Calculated properties

Ba2N (space group R-3m) | r²SCAN+rVV10 | density of states within about 0.2 eV of the Fermi level: 0.536 states/eV per atom | mean Fermi velocity: 3.071 10⁵ m/s
NaCl-type lanthanum monotelluride | WC | density of states within about 0.2 eV of the Fermi level: 0.685 states/eV per atom | mean Fermi velocity: 6.470 10⁵ m/s | Drude plasma energy (mean over directions): 4.966 eV | resistivity times mean free path, ρλ (mean over directions): 13.72 10⁻¹⁶ Ω m²
TaVMoP<sub>3</sub> (space group P3m1) | DFT (r2SCAN) | elastic constant C33: 429.4 GPa | elastic constant C44: 189.2 GPa | Drude plasma energy (mean over directions): 3.275 eV | Drude plasma energy (in the basal plane): 3.423 eV | Drude plasma energy (along c): 2.958 eV | resistivity times mean free path, ρλ (mean over directions): 18.37 10⁻¹⁶ Ω m²
zinc-blende GaAs (space group F-43m), +1.5% shear strain between [110] and [001] | bond-order (force field) | energy relative to the unstrained cell: 0.764 meV/atom | shear stress: 0.723 GPa
AlCu (space group P4/mmm) | DFT (r2SCAN) | density: 5.789 g/cm³ | mean distance to the nearest neighbour: 2.573 Å | lattice constant a: 2.848 Å | lattice constant c: 3.202 Å | mean distance from the Al site to its 12 nearest neighbours: 2.664 Å [expt.: AlCu (body-centered orthorhombic): density = 5.13 g/cm³]
ScCu2Al (space group Fm-3m) | DFT (LDA) | elastic constant C44: 78.63 GPa | Poisson's ratio (Hill average): 0.306 | longitudinal speed of sound in a polycrystal: 5.892 km/s | transverse speed of sound in a polycrystal: 3.117 km/s | elastic Debye temperature: 431.3 K
metallic silver | DFT-PBE | density of states within about 0.4 eV of the Fermi level: 0.287 states/eV per atom
3C-carborundum (space group F-43m) | revTPSS | mean electron effective mass: 0.28 electron masses [expt.: electron mass = 0.31 m_e (zincblende)]
potassium metatantalate (space group Pm-3m) | DFT-PBE (remark: doubtful) | hole mass (harmonic mean over directions): 1.421 m_e
AgPt (space group P4/mmm) | LAK (remark: doubtful: the cell and its end members may not have kept one structure) | energy of mixing from Pt and Ag in the Fm-3m structure: -20.95 meV/atom
hexagonal trisodium antimonide (space group P6<sub>3</sub>/mmc) | DFT (r2SCAN) | volume: 29 Å³ per atom [expt.: volume = 29.48 Å³/atom (diffraction)]
TaRuGe (space group P4/nmm) | DFT-PBEsol | density: 12.57 g/cm³ | mean distance to the nearest neighbour: 2.596 Å | lattice constant a: 3.853 Å | lattice constant c: 6.311 Å | mean distance from the Ta site to its 9 nearest neighbours: 2.733 Å